First-principles data

compound; symmetry; system; functional; remark; result; measured
TiTaMo4; Amm2, #38; -; DFT-r2SCAN; -; density of states within about 0.4 eV of the Fermi level 0.686 states/eV per atom; -
fcc Co; -; -; DFT-r2SCAN; -; "density of states within about 0.4 eV of the Fermi level 0.751 states/eV per atom; spin polarisation near the Fermi level -66.99 %; largest spin moment on one atom 1.917 μB"; Co (cubic close-packed (fcc), nanocrystalline, Fm-3m): ordered moment = 1.8 μB (film, 21.6 nm, for Co, 300 K, SQUID magnetometry)
Rb2SbBr6; Fm-3m; neutral Br interstitial, 36-atom cell; RPBE; doubtful; density of states within about 0.4 eV of the Fermi level 0.225 states/eV per atom; -
Ti2GeSi3; C2, #5; substitutional Zr on the Ti site (ZrTi) (next to 3 Ge and 7 Si), 1 of 12 replaced; DFT-r2SCAN; -; density of states within about 0.4 eV of the Fermi level 0.334 states/eV per atom; -